DFT results

Within PBE, Hf3ZrGe2Si6 [C2] is found to have an electronic density of states near the Fermi level (within about 0.4 eV) of 0.314 states/eV per atom.
The (100) surface of tungsten monophosphide [I41md, no. 109] (slab thickness = 4.8 Å) was studied in r2SCAN, where its work function equals 4.93 eV.
Within revPBE+D3, a 2D sheet of 2H beta-gallium monoselenide (3-layer slab) is found to have a calculated E_gap of 1.49 eV. Experiment gives GaSe (P63/mmc) a band gap of 3.5 eV (film, doped, 1 layer, 77 K, scanning tunnelling spectroscopy).
Within PET-OMat-S (machine-learned potential), the thorium ruthenium germanide ThRu2Ge2 [I4/mmm, no. 139] is found to have a formation energy of -0.67 eV atom⁻¹.
A substitutional arsenic impurity at the tellurium site (As_{Te}) (site 1 of 2) in Se2 Te3 Zn5 [F222, no. 22] (1-in-9 replacement) was studied in PBEsol (remark: doubtful: it includes the strain energy of another functional's geometry), where its substitution energy equals 1.18 eV.
Within RPBE, the (001) surface of low cristobalite (silicon(IV) oxide) (slab thickness = 5.3 Å) (remark: doubtful: it includes the strain energy of another functional's geometry) is found to have a surface energy γ of 1.82 J/m^2. Experimentally, SiO2 (amorphous) has a mean surface energy of 0.26 J/m² (296 K, total surface energy, anhydrous, heat of solution).
Within AM05, a neutral S vacancy (site 4 of 5) in CdMg4S5 [Cm] (30-atom cell, from the pure elements) is found to have a defect formation energy of 3.78 eV.
Within r2SCAN, K2Pb2Si2O7 [P-3] (remark: doubtful: it includes the strain energy of another functional's geometry) is found to have a formation energy of -2.36 eV atom⁻¹.